Task: estimate the DD-RSH-CAM result for trigonal GaAlAs₂ (space group No. 156) (+1% biaxial strain parallel to (0001)).
Answer: calculated minimum direct band gap 1.455 eV

Task: estimate the DFT-HSE06 result for SiSH2 (space group Cm).
Answer: calculated minimum direct band gap 3.239 eV

Q: What does PBE0+SOC give for tetragonal In₃GaAl₂P₆ (space group No. 115)?
A: The calculated minimum direct band gap is 2.875 eV.

Q: What does BLYP give for Mg3ZnO4 (space group P3m1)?
A: The calculated minimum direct band gap is 2.276 eV.

Q: What does DFT-HSE06 give for monoclinic AlIn₃P₃As (space group No. 6)?
A: The calculated minimum direct band gap is 1.618 eV.

Q: What does DFT-r2SCAN give for BaTiAs2O8 (space group C2/m)?
A: The calculated minimum direct band gap is 3.023 eV.

Q: What does r²SCANh give for orthorhombic InBAl₃Sb₅ (space group No. 44)?
A: The calculated minimum direct band gap is 0.629 eV.

Task: estimate the GW (G0W0 from HSE06) result for Rb5AgSOTe (space group P4mm).
Answer: calculated minimum direct band gap 3.341 eV

Task: estimate the DFT-HSE06 result for rhombohedral CaIn₂TiO₆ (space group No. 146) (at 3 GPa).
Answer: calculated minimum direct band gap 4.487 eV

Task: estimate the DD-PBE0 result for tetragonal Pb₂GaNbO₆ (space group No. 123).
Answer: calculated minimum direct band gap 2.222 eV

Task: estimate the DFT-HSE06 result for tetragonal Cs₂SrH₄ (space group No. 139) (lattice fixed to that of Cs₂CaH₄).
Answer: calculated minimum direct band gap 3.779 eV

Q: What does PBEsol+D3(BJ) give for rhombohedral Mg₃Ga₂O₆ (space group No. 160)?
A: The calculated minimum direct band gap is 2.726 eV.

Task: estimate the DFT (LDA) result for Ca2MgS3 (space group Cc).
Answer: calculated minimum direct band gap 3.270 eV

Q: What does DFT-HSE06 give for R-niobium(V) oxide?
A: The calculated minimum direct band gap is 4.392 eV.
As measured, Nb2O5 (orthorhombic T-phase, Pbam) has a band gap of 3.42 eV (powder, UV-vis spectroscopy).

Q: What does evGW0@r²SCAN give for B2CSe (space group I-42d) (on the lattice of B2CS)?
A: The calculated minimum direct band gap is 1.585 eV.

Q: What does HISS give for tetragonal Na₂CaMgAs₂ (space group No. 115)?
A: The calculated minimum direct band gap is 2.015 eV.

Q: What does DFT-HSE06 give for tetragonal Ga₅PAs₄ (space group No. 119) (-0.8% biaxial strain parallel to (001))?
A: The calculated minimum direct band gap is 1.594 eV, the E_strain is 1.180 meV/atom and the direction-averaged in-plane stress σip (positive for tension) is -1.068 GPa.
Measurements on GaP0.2As0.8 (alloy, F-43m) find a band gap of 1.67 eV (polycrystal, 1e+17 carriers per cm³, 300 K, direct, electroreflectance).

Task: estimate the DFT (LDA) result for tetragonal Cs₂SiCl₄Br₂ (space group No. 139).
Answer: calculated minimum direct band gap 2.276 eV

Task: estimate the evGW0@PBEsol result for triclinic Al₄Se₄BrClI₂ (space group No. 1).
Answer: calculated minimum direct band gap 3.677 eV

Task: estimate the DFT-HSE06 result for hexagonal CsNaTe (space group No. 187).
Answer: calculated minimum direct band gap 2.445 eV

Task: estimate the DFT-r2SCAN result for hexagonal LiGaSi (space group No. 194).
Answer: calculated minimum direct band gap 0.734 eV

Task: estimate the AM05 result for monoclinic Zn₅S₂SeTe₂ (space group No. 8).
Answer: calculated minimum direct band gap 0.942 eV

Task: estimate the DFT-HSE06 result for Hg2Zn3S3Se2 (space group R3m).
Answer: calculated minimum direct band gap 0.895 eV

Q: What does HSE06+D3 give for tetragonal GaPSe₄ (space group No. 112) (at 1.5 GPa)?
A: The calculated minimum direct band gap is 2.383 eV.

Q: What does DFT-HSE06 give for trigonal GaB₃As₃Sb (space group No. 156)?
A: The calculated minimum direct band gap is 0.972 eV and the orientationally averaged effective hole mass (harmonic average) is 0.246 m_e.

Q: What does TPSSh give for rhombohedral ZnAlSbTe (space group No. 160)?
A: The calculated minimum direct band gap is 1.890 eV.

Task: estimate the DFT-PBEsol result for rhombohedral Sc₃AlN₄ (space group No. 166) (+2% biaxial strain in (0001), no Poisson relaxation).
Answer: calculated minimum direct band gap 1.473 eV

Q: What does DD-RSH-CAM give for bulk Janus 3R-MoSSe (at 2 GPa)?
A: The calculated minimum direct band gap is 2.036 eV.

Task: estimate the BEEF-vdW result for trigonal CdPbTeO₆ (space group No. 149).
Answer: calculated minimum direct band gap 0.740 eV

Q: What does HISS+SOC give for Cu2Hg2In2TeS5 (space group P1)?
A: The calculated minimum direct band gap is 0.837 eV.

Q: What does B3LYP+SOC give for orthorhombic InGa₃As₂Sb₂ (space group No. 38) (at 8 GPa) (remark: doubtful: the k-mesh, or the interpolation on it, may be too coarse)?
A: The calculated minimum direct band gap is 0.552 eV.

Q: What does DD-RSH-CAM give for Cu2HgBrCl2I (space group P1) (+1.6% biaxial strain in the (001) plane, other dimensions held)?
A: The calculated minimum direct band gap is 2.846 eV.